Calculated properties

Nb2AlC MAX phase, +0.8% (11-20) biaxial strain by PET-OMAD-S (machine-learned potential) → average volume per atom 14.5 Å3/atom
FeAlF5 [No. 71], +2.25% [010] uniaxial strain by PET-OMat-S (machine-learned potential) → total energy per atom referenced to zero strain 2.299 meV per atom, uniaxial stress σ (positive in tension) 2.626 GPa
Ba2H3NS6 [No. 189] by HSE06@PBE → calculated Eg (direct) 1.716 eV
TiPtGe [No. 216], using the HfPtGe cell parameters by DFT-PBEsol → average nearest-neighbor distance 2.644 Å, mean distance d_avg of the 4 nearest atoms from the Ti site 2.644 Å
MnTe2 [Fd-3m] by DFT-PBE → total magnetic moment per atom 0.99 μB/atom
GdYO2 [No. 160] by DFT-PBE → average volume per atom 19.0 Å3/atom
CdPbO2, sheet, -1% biaxial strain in its plane by SevenNet-0+D3(BJ) (machine-learned potential) → total energy per atom referenced to zero strain 1.330 meV per atom, mean normal membrane stress (tension positive) -0.486 N/m
Co2Ni2GeSi3 [No. 6], -1% [001] uniaxial strain by MACE-MPA-0 (machine-learned potential) → average volume per atom 12.2 Å3/atom
HfZrFe2Al2 [No. 189] by PET-OMat-S (machine-learned potential) → lowest q = 0 optical phonon frequency ν_opt (minus sign if imaginary) 69.25 cm-1
2H-gold by DFT-PBE → unit-cell edge length a 2.921 Å, length of lattice vector c 4.873 Å, mass density 18.16 g/cm3, average nearest-neighbor distance 2.921 Å, shortest center-to-vertex distance in the Au coordination polyhedron 2.921 Å, first-shell Au bond distance (max.) 2.963 Å [measured: a = 2.9, c = 4.88 Å (diffraction); Au (fcc, Fm-3m): density 19.32 g/cm³ (273 K)]
Cd2HfZrO6 [P4/mmm] by SevenNet-0 (machine-learned potential) → G_VRH 49.41 GPa, Hill Young's modulus EH 133.5 GPa, elastic stiffness coefficient c11 212.4 GPa, elastic stiffness coefficient c12 154.3 GPa, elastic stiffness coefficient c13 80.90 GPa, elastic stiffness coefficient c33 286.1 GPa
dicopper tin trisulfide [No. 8], ordered variant in Cm by DFT (r2SCAN) → average volume per atom 20.1 Å3/atom [measured: Cu2SnS3 (Cc): volume 20.11 Å³/atom (diffraction)]
Hf2NbTa2C5 [Imm2] by DFT (r2SCAN) → heat of formation -0.93 eV per atom
MgGe2HfO5 [No. 156] by vdW-DF-cx → calculated Eg (direct) 1.000 eV
AgBSe2 [Cm], at 5 GPa by DFT-PBEsol → calculated energy band gap 0.00 eV
ScVC2 [No. 166], +2.4% (10-10) biaxial strain by DFT-PBE → unit-cell edge length a 3.054 Å, length of lattice vector c 15.79 Å, mass density 4.599 g/cm3, average nearest-neighbor distance 2.148 Å, shortest center-to-vertex distance in the V coordination polyhedron 2.101 Å, first-shell V bond distance (max.) 2.143 Å